Simulation summary

crystal, space group, functional, result, experimental value
Hf2InC, R3m, r2SCAN, EFG tensor eigenvalue V_zz for In -25.5 ×10²¹ V/m²; EFG asymmetry parameter η at the In site 0.00; In NQCC (absolute value) 475 MHz; In NQR frequency ν_NQR (highest line) 79.2 MHz; EFG tensor eigenvalue V_zz for C 0.24 ×10²¹ V/m²; EFG asymmetry parameter η at the C site 0.00, -
Ba2Pt3, Cmce, r2SCAN, EFG tensor eigenvalue V_zz for Ba -8.86 ×10²¹ V/m²; EFG asymmetry parameter η at the Ba site 0.56; Ba NQCC (absolute value) 50.6 MHz; Ba NQR frequency ν_NQR (highest line) 26.6 MHz, -
RbYMnSe3, Cmcm, r2SCAN+rVV10, EFG tensor eigenvalue V_zz for Mn -3.23 ×10²¹ V/m²; EFG asymmetry parameter η at the Mn site 0.06; Mn NQCC (absolute value) 25.8 MHz; Mn NQR frequency ν_NQR (highest line) 7.73 MHz, -
Zr4Ru5In, P4/mmm, r2SCAN, EFG tensor eigenvalue V_zz for In -6.29 ×10²¹ V/m²; EFG asymmetry parameter η at the In site 0.00; In NQCC (absolute value) 117 MHz; In NQR frequency ν_NQR (highest line) 19.6 MHz, -
YSc2Mg6, P6/mmm, r2SCAN, EFG tensor eigenvalue V_zz for Y 5.25 ×10²¹ V/m²; EFG asymmetry parameter η at the Y site 0.00; EFG tensor eigenvalue V_zz for Sc -2.95 ×10²¹ V/m²; EFG asymmetry parameter η at the Sc site 0.00; Sc NQCC (absolute value) 15.7 MHz; Sc NQR frequency ν_NQR (highest line) 3.37 MHz, -
Dy2Al, Pnma, r2SCAN, EFG tensor eigenvalue V_zz for Al -0.97 ×10²¹ V/m²; EFG asymmetry parameter η at the Al site 0.53; Al NQCC (absolute value) 3.43 MHz; Al NQR frequency ν_NQR (highest line) 0.981 MHz, -
CaCo3Ge2, P6/mmm, r2SCAN, EFG tensor eigenvalue V_zz for Ca 0.19 ×10²¹ V/m²; EFG asymmetry parameter η at the Ca site 0.00; Ca NQCC (absolute value) 0.185 MHz; Ca NQR frequency ν_NQR (highest line) 0.040 MHz; EFG tensor eigenvalue V_zz for Co -6.02 ×10²¹ V/m²; EFG asymmetry parameter η at the Co site 0.55, -
CaZnF4, I41/amd, r2SCAN, EFG tensor eigenvalue V_zz for Ca 2.24 ×10²¹ V/m²; EFG asymmetry parameter η at the Ca site 0.00; Ca NQCC (absolute value) 2.21 MHz; Ca NQR frequency ν_NQR (highest line) 0.474 MHz; EFG tensor eigenvalue V_zz for Zn -5.95 ×10²¹ V/m²; EFG asymmetry parameter η at the Zn site 0.00, -
SrV2O(PO4)2, Pnma, r2SCAN+U, EFG tensor eigenvalue V_zz for Sr 4.25 ×10²¹ V/m²; EFG asymmetry parameter η at the Sr site 0.09; Sr NQCC (absolute value) 31.3 MHz; Sr NQR frequency ν_NQR (highest line) 5.22 MHz, -
Fe2NiPd, I4/mmm, r2SCAN, EFG tensor eigenvalue V_zz for Pd 0.44 ×10²¹ V/m²; EFG asymmetry parameter η at the Pd site 0.00; Pd NQCC (absolute value) 6.96 MHz; Pd NQR frequency ν_NQR (highest line) 2.09 MHz, -
LaYGa2, P4/mmm, r2SCAN, EFG tensor eigenvalue V_zz for La -5.00 ×10²¹ V/m²; EFG asymmetry parameter η at the La site 0.00; La NQCC (absolute value) 24.9 MHz; La NQR frequency ν_NQR (highest line) 5.34 MHz; EFG tensor eigenvalue V_zz for Y 2.51 ×10²¹ V/m²; EFG asymmetry parameter η at the Y site 0.00, -
SrIn2As, Amm2, r2SCAN+rVV10, EFG tensor eigenvalue V_zz for Sr 6.66 ×10²¹ V/m²; EFG asymmetry parameter η at the Sr site 0.26; Sr NQCC (absolute value) 49.1 MHz; Sr NQR frequency ν_NQR (highest line) 8.14 MHz; EFG tensor eigenvalue V_zz for As 15.8 ×10²¹ V/m²; EFG asymmetry parameter η at the As site 0.81, -
LaGe5, Immm, r2SCAN, EFG tensor eigenvalue V_zz for La -6.83 ×10²¹ V/m²; EFG asymmetry parameter η at the La site 0.21; La NQCC (absolute value) 34.0 MHz; La NQR frequency ν_NQR (highest line) 7.26 MHz, -
Zr3Rh4Ge2Si2, Immm, r2SCAN, EFG tensor eigenvalue V_zz for Si 1.45 ×10²¹ V/m²; EFG asymmetry parameter η at the Si site 0.88, -
SiO2, I-42d, r2SCAN, EFG tensor eigenvalue V_zz for Si -0.058 ×10²¹ V/m²; EFG asymmetry parameter η at the Si site 0.00; EFG tensor eigenvalue V_zz for O 9.10 ×10²¹ V/m²; EFG asymmetry parameter η at the O site 0.17; O NQCC (absolute value) 5.63 MHz; O NQR frequency ν_NQR (highest line) 1.68 MHz, "SiO2 (P41212): field gradient asymmetry 0.125 (for O), quadrupole coupling 5.3 MHz (for O, for ¹⁷O)"
Cs2RbNpO5, Immm, r2SCAN, EFG tensor eigenvalue V_zz for Cs -15.5 ×10²¹ V/m²; EFG asymmetry parameter η at the Cs site 0.06; Cs NQCC (absolute value) 1.29 MHz; Cs NQR frequency ν_NQR (highest line) 0.276 MHz; EFG tensor eigenvalue V_zz for Rb 7.45 ×10²¹ V/m²; EFG asymmetry parameter η at the Rb site 0.21, -
Fe2AuAl, I4/mmm, r2SCAN, EFG tensor eigenvalue V_zz for Fe 3.78 ×10²¹ V/m²; EFG asymmetry parameter η at the Fe site 0.00; EFG tensor eigenvalue V_zz for Al -0.66 ×10²¹ V/m²; EFG asymmetry parameter η at the Al site 0.00; Al NQCC (absolute value) 2.33 MHz; Al NQR frequency ν_NQR (highest line) 0.698 MHz, -
CsRb2Tl3Br6, C2/m, r2SCAN+rVV10, EFG tensor eigenvalue V_zz for Cs -2.35 ×10²¹ V/m²; EFG asymmetry parameter η at the Cs site 0.16; Cs NQCC (absolute value) 0.195 MHz; Cs NQR frequency ν_NQR (highest line) 0.042 MHz; EFG tensor eigenvalue V_zz for Rb -1.13 ×10²¹ V/m²; EFG asymmetry parameter η at the Rb site 0.10, -
C7H5FO2, P21/c, r2SCAN+rVV10, EFG tensor eigenvalue V_zz for F 26.9 ×10²¹ V/m²; EFG asymmetry parameter η at the F site 0.21, -
CaSb3O4Br3, I4mm, r2SCAN+rVV10, EFG tensor eigenvalue V_zz for Ca 0.44 ×10²¹ V/m²; EFG asymmetry parameter η at the Ca site 0.00; Ca NQCC (absolute value) 0.435 MHz; Ca NQR frequency ν_NQR (highest line) 0.093 MHz, -
PdPt2B2, Cc, r2SCAN, EFG tensor eigenvalue V_zz for Pd -8.44 ×10²¹ V/m²; EFG asymmetry parameter η at the Pd site 0.03; Pd NQCC (absolute value) 135 MHz; Pd NQR frequency ν_NQR (highest line) 40.4 MHz, -
Ti3Ta2Co2, C2/m, r2SCAN, EFG tensor eigenvalue V_zz for Ta -12.2 ×10²¹ V/m²; EFG asymmetry parameter η at the Ta site 0.60; Ta NQCC (absolute value) 932 MHz; Ta NQR frequency ν_NQR (highest line) 192 MHz; EFG tensor eigenvalue V_zz for Co -4.99 ×10²¹ V/m²; EFG asymmetry parameter η at the Co site 1, -
Cs2BeCrS4, Fddd, r2SCAN+rVV10, EFG tensor eigenvalue V_zz for Cs 4.08 ×10²¹ V/m²; EFG asymmetry parameter η at the Cs site 0.30; Cs NQCC (absolute value) 0.338 MHz; Cs NQR frequency ν_NQR (highest line) 0.072 MHz; EFG tensor eigenvalue V_zz for Be -0.046 ×10²¹ V/m²; EFG asymmetry parameter η at the Be site 0.42, -
CaNi2PaO6, P21, r2SCAN+U, EFG tensor eigenvalue V_zz for Ca -3.83 ×10²¹ V/m²; EFG asymmetry parameter η at the Ca site 0.87; Ca NQCC (absolute value) 3.78 MHz; Ca NQR frequency ν_NQR (highest line) 0.744 MHz, -
Rb4SnGeTe6, P1, r2SCAN+rVV10, EFG tensor eigenvalue V_zz for Sn 10.4 ×10²¹ V/m²; EFG asymmetry parameter η at the Sn site 0.92; EFG tensor eigenvalue V_zz for Ge 6.95 ×10²¹ V/m²; EFG asymmetry parameter η at the Ge site 0.87; Ge NQCC (absolute value) 32.9 MHz; Ge NQR frequency ν_NQR (highest line) 5.14 MHz, -
Li4Cr2Si3O10, C2/c, r2SCAN+U, EFG tensor eigenvalue V_zz for Cr 5.06 ×10²¹ V/m²; EFG asymmetry parameter η at the Cr site 0.58; Cr NQCC (absolute value) 18.4 MHz; Cr NQR frequency ν_NQR (highest line) 9.67 MHz, -
Ba2AgIn4Sn3, P-4m2, r2SCAN, EFG tensor eigenvalue V_zz for Ba -2.52 ×10²¹ V/m²; EFG asymmetry parameter η at the Ba site 0.18; Ba NQCC (absolute value) 14.4 MHz; Ba NQR frequency ν_NQR (highest line) 7.22 MHz; EFG tensor eigenvalue V_zz for Ag -5.37 ×10²¹ V/m²; EFG asymmetry parameter η at the Ag site 0.00, -
C14H12N6O6Zn, P21/c, r2SCAN+rVV10, EFG tensor eigenvalue V_zz for Zn -4.96 ×10²¹ V/m²; EFG asymmetry parameter η at the Zn site 0.50; Zn NQCC (absolute value) 14.6 MHz; Zn NQR frequency ν_NQR (highest line) 4.20 MHz, -
Zr2Co, Cmcm, r2SCAN, EFG tensor eigenvalue V_zz for Co 7.25 ×10²¹ V/m²; EFG asymmetry parameter η at the Co site 0.62; Co NQCC (absolute value) 73.7 MHz; Co NQR frequency ν_NQR (highest line) 15.1 MHz, -
La4GeSb2Se, P2/m, r2SCAN+rVV10, EFG tensor eigenvalue V_zz for Ge -1.07 ×10²¹ V/m²; EFG asymmetry parameter η at the Ge site 0.30; Ge NQCC (absolute value) 5.06 MHz; Ge NQR frequency ν_NQR (highest line) 0.836 MHz; EFG tensor eigenvalue V_zz for Se 1.97 ×10²¹ V/m²; EFG asymmetry parameter η at the Se site 0.87, -
CaZn3(CO3)4, R32, r2SCAN, EFG tensor eigenvalue V_zz for Ca -1.94 ×10²¹ V/m²; EFG asymmetry parameter η at the Ca site 0.00; Ca NQCC (absolute value) 1.91 MHz; Ca NQR frequency ν_NQR (highest line) 0.410 MHz; EFG tensor eigenvalue V_zz for Zn -1.02 ×10²¹ V/m²; EFG asymmetry parameter η at the Zn site 0.36, -
CrRh4Ga3, R-3m, r2SCAN, EFG tensor eigenvalue V_zz for Cr 2.49 ×10²¹ V/m²; EFG asymmetry parameter η at the Cr site 0.14; Cr NQCC (absolute value) 9.02 MHz; Cr NQR frequency ν_NQR (highest line) 4.52 MHz, -